Computed values

Compound	Space group	experiment	Theory	Remark	Result
AlCr7O12 (10-11) surface	No. 143	-	r2SCAN+U	-	γ_surf 2.05 J m⁻²
NbO8Ta2	No. 12	-	DFT-r2SCAN	-	calculated energy band gap 2.67 eV
CrO4Ru	No. 109	-	r2SCANh	-	calculated energy band gap 0.58 eV
Fe2In4Te12Zn3	No. 121	-	DFT-HSE06	-	calculated energy band gap 1.43 eV
Mg4Te3S	Pmm2	-	r2SCAN+rVV10	-	elastic shear modulus 15 GPa; elastic modulus (E) 40 GPa
B6S	No. 57	-	r2SCAN+rVV10	-	bulk modulus B_0 155 GPa
CuF3Tl	No. 140	-	DFT-r2SCAN	-	ΔH_f -1.91 eV/atom
BiF7Ga2O	No. 44	-	DFT-HSE06	-	calculated energy band gap 6.00 eV
C6LaMn3Th2 (131) surface	No. 38	-	DFT-r2SCAN	-	γ_surf 1.46 J m⁻²
cobalt trifluoride	No. 65	CoF3 (R-3c): Néel temperature 460 K	HSE06 fit to orders, Monte Carlo	classical, and 756 K with the quantum factor	Néel temperature from HSE06 energy mapping 504 K
SbSe3	No. 2	-	r2SCAN+rVV10	-	ρ_calc 5.21 g/cm³; energy above the lowest-energy combination of other phases 24 meV per atom; cohesive energy 2.88 eV/atom
BeGeSb2	I-42d	-	r2SCAN+rVV10	without spin-orbit coupling	calculated energy band gap 0.18 eV